MgInSb (space group #62) was studied in r2SCAN+rVV10, where its shortest Mg–Sb distance equals 2.84 angstrom and its shortest In–Sb distance equals 3.10 angstrom. Gd3InO6 (space group Cmc21) was studied in r2SCAN, where its In 5p electron count per atom (filled states) equals 0.7, its barycentre of the filled part of the In 5p band referenced to the valence band edge E<sub>v</sub> equals -2.69 eV, its O 2p electron count per atom (filled states) equals 4.9 and its barycentre of the filled part of the O 2p band referenced to the valence band edge E<sub>v</sub> equals -1.68 eV. Within r2SCAN+rVV10 shifted to the HSE06 gap, C24H18Cl4N2O8 (space group P-1) is found to have a calculated energy difference ΔE (absorption onset minus band gap) of 0.03 eV, a direct absorption edge (α = 10 μm⁻¹) of 3.24 eV, a linear absorption coefficient (direct transitions, 589 nm) of 0.00 per μm and a photovoltaic efficiency limit of a 0.5 μm film from direct optical transitions of 9.3 %. Within HSE06, CaSb<sub>2</sub>Te<sub>4</sub> (space group #166) is found to have a calculated E<sub>g</sub>^dir of 0.87 eV, a calculated E<sub>g</sub> (with SOC) of 0.51 eV and a calculated smallest direct gap including spin–orbit coupling (SOC) of 0.51 eV. Within r2SCAN+rVV10, BaIn<sub>2</sub>Se<sub>4</sub> (space group #70) is found to have a convex hull distance ΔE<sub>hull</sub> of 0.0 meV atom⁻¹, an E<sub>coh</sub> of 3.87 eV atom⁻¹ and a mass density of 5.19 g cm⁻³. Within r2SCAN, Zr<sub>6</sub>CrIn<sub>2</sub> (space group #189) is found to have a size of the In NMR quadrupolar coupling C<sub>Q</sub> of 323 MHz and a highest zero-field quadrupole resonance frequency of the In nuclei of 53.8 MHz. Within r2SCAN, RhPdAgIn (space group #216) is found to have an absorptive part of the interband relative permittivity at 0.5 eV of 18, an absorptive part of the interband relative permittivity at 0.75 eV of 30, an absorptive part of the interband relative permittivity at 1 eV of 30, an absorptive part of the interband relative permittivity at 1.25 eV of 26, an absorptive part of the interband relative permittivity at 1.5 eV of 20 and an absorptive part of the interband relative permittivity at 2 eV of 17. Within HSE06, CrNbO4 (space group Pbcn) is found to have a calculated bandgap energy of 3.52 eV. As measured, CrNbO4 (alloy, P42/mnm) has a band gap of 2.39 eV (UV-vis diffuse reflectance). YZnGa (space group #44) was studied in r2SCAN, where its hyperbolic window width equals 0.00 eV and its avg. Im ε<sub>inter</sub> for λ from 800 to 2500 nm equals 19. Within r2SCAN+rVV10, C<sub>15</sub>H<sub>15</sub>N<sub>3</sub>O<sub>2</sub>S (space group #2) is found to have a hole effective mass at 30° from [1−10] of 1.3 m_e and a hole effective mass at 13° from [110] of 7.0 m_e. Within r2SCAN, the 155Gd Mössbauer spectrum of K2GdF5 (space group Pnma) is found to have an isomer shift δ at the Gd site referred to a source embedded in SmPd<sub>3</sub> of 0.58 mm/s, a Gd quadrupole interaction eQV_zz of -4.72 mm/s, an EFG tensor eigenvalue V<sub>zz</sub> for Gd of -10.7 ×10²¹ V/m² and an EFG asymmetry parameter η at the Gd site of 0.49. Cs6AuH3Br2 (space group C2/m) was studied in r2SCAN+rVV10, where its electron effective mass along [010] equals 0.32 m_e, its c-axis electron effective mass equals 0.67 m_e and its effective electron mass along a* equals 42 m_e. CsTlWS<sub>4</sub> (space group #11) was studied in r2SCAN+rVV10, where its shortest W–S distance equals 2.18 angstrom, its shortest Tl–S distance equals 3.09 angstrom and its shortest Cs–S distance equals 3.54 angstrom. Within r2SCAN, Sr2Fe2Ge2N (space group C2/m) is found to have an elastic constant C<sub>46</sub> of 7.9 GPa. Within r2SCAN+U, KLiCoO<sub>3</sub> (space group #63) is found to have a formation energy of -1.50 eV atom⁻¹. La<sub>4</sub>Rh (space group #141) was studied in r2SCAN, where its formation energy equals -0.39 eV atom⁻¹. Cs2LiVS4 (space group Fddd) was studied in r2SCAN+rVV10, where its convex hull distance ΔE<sub>hull</sub> equals 0.0 meV atom⁻¹, its E<sub>coh</sub> equals 3.97 eV atom⁻¹ and its mass density equals 3.13 g cm⁻³. Sr<sub>2</sub>PdZn<sub>3</sub>Ga<sub>4</sub> (space group #115) was studied in r2SCAN, where its V/N equals 20.2 A^3/atom. Sr3Mn2IrO9 (space group P-3m1) was studied in r2SCAN+U, where its Mn-projected spin moment magnitude from a calculation with spin-orbit coupling equals 3.29 Bohr magnetons, its Ir-projected spin moment magnitude from a calculation with spin-orbit coupling equals 0.87 Bohr magnetons, its O-projected spin moment magnitude from a calculation with spin-orbit coupling equals 0.11 Bohr magnetons and its total spin moment M<sub>spin</sub> with spin–orbit coupling (SOC) equals 5.18 μB per formula unit. BaTi<sub>3</sub>(BO<sub>3</sub>)<sub>4</sub> (space group #5) was studied in r2SCAN+U, where its Weiss temperature equals -5.4 K. alpha-K<sub>2</sub>Hg<sub>3</sub>Sn<sub>2</sub>S<sub>8</sub> was studied in r2SCAN+rVV10, where its band-gap shift per unit pressure equals -117 meV/GPa, its calculated dE_g/d ln V equals 2.42 eV, its calculated derivative of the smallest direct gap with respect to ln V equals 0.88 eV and its bulk modulus (K) equals 20.7 GPa. Within r2SCAN+rVV10, Sr<sub>3</sub>AsI<sub>3</sub> (space group #11) is found to have an average Bader charge of Sr of 1.48 e, an average Bader charge of As of -2.03 e and an average Bader charge of I of -0.80 e. Y<sub>2</sub>Au<sub>6</sub>Ga (space group #164) was studied in r2SCAN, where its Ga 4p electron count per atom (filled states) equals 2.7 and its band center ε_4p − E<sub>F</sub> of occupied Ga states equals -3.66 eV. Within r2SCAN, Co<sub>21</sub>B<sub>6</sub>Sb<sub>2</sub> (space group #225) is found to have a magnetic moment at the B site of -0.08 Bohr magnetons. Within r2SCAN, MgCoRuSn (space group F-43m) is found to have a formation energy of -0.07 eV atom⁻¹. Pt<sub>3</sub>AuZn<sub>2</sub> (space group #123) was studied in r2SCAN, where its EFG tensor eigenvalue V<sub>zz</sub> for Zn equals -2.11 ×10²¹ V/m², its EFG asymmetry parameter η at the Zn site equals 0.00, its size of the Zn NMR quadrupolar coupling C<sub>Q</sub> equals 6.24 MHz and its highest zero-field quadrupole resonance frequency of the Zn nuclei equals 1.87 MHz. Within r2SCAN, InCr<sub>3</sub>Te<sub>3</sub> (space group #176) is found to have an effective mass of electrons in the (001) plane of 0.40 m_e and a c-axis electron effective mass of 0.88 m_e. AgIn8Bi2 (space group C2/m) was studied in r2SCAN, where its EFG tensor eigenvalue V<sub>zz</sub> for Ag equals -5.79 ×10²¹ V/m², its EFG asymmetry parameter η at the Ag site equals 0.93, its EFG tensor eigenvalue V<sub>zz</sub> for Bi equals 22.9 ×10²¹ V/m², its EFG asymmetry parameter η at the Bi site equals 0.16, its size of the Bi NMR quadrupolar coupling C<sub>Q</sub> equals 234 MHz and its highest zero-field quadrupole resonance frequency of the Bi nuclei equals 38.9 MHz. NiSe<sub>3</sub>O<sub>9</sub> (space group #9) was studied in r2SCAN+U, where its elastic constant C<sub>44</sub> equals 20.6 GPa, its elastic constant C<sub>55</sub> equals 27.9 GPa, its elastic constant C<sub>66</sub> equals 22.0 GPa, its elastic constant C<sub>15</sub> equals -1.0 GPa, its elastic constant C<sub>25</sub> equals 4.6 GPa and its elastic constant C<sub>35</sub> equals 7.7 GPa. Within HSE06, Li<sub>3</sub>Zn<sub>2</sub>SbO<sub>6</sub> (space group #12) is found to have a calculated E<sub>g</sub>^dir of 4.71 eV, a calculated E<sub>g</sub> (with SOC) of 4.55 eV and a calculated smallest direct gap including spin–orbit coupling (SOC) of 4.72 eV. PbEuTe<sub>2</sub> (space group #123) was studied in r2SCAN+rVV10, where its energy separation to the next valence band of the same spin equals 0.00 eV. Within r2SCAN, Sn3P4 (space group C2/m) is found to have an unscreened Drude plasma energy of 4.77 eV, an unscreened plasma energy (minimum over polarisation directions) of 1.99 eV, an energy of the lowest-lying plasmon of 16.37 eV, a total solar absorptance of an opaque surface of 47 %, a daylight transmission at 10 nm thickness of 23 % and a hyperbolic window width of 0.47 eV.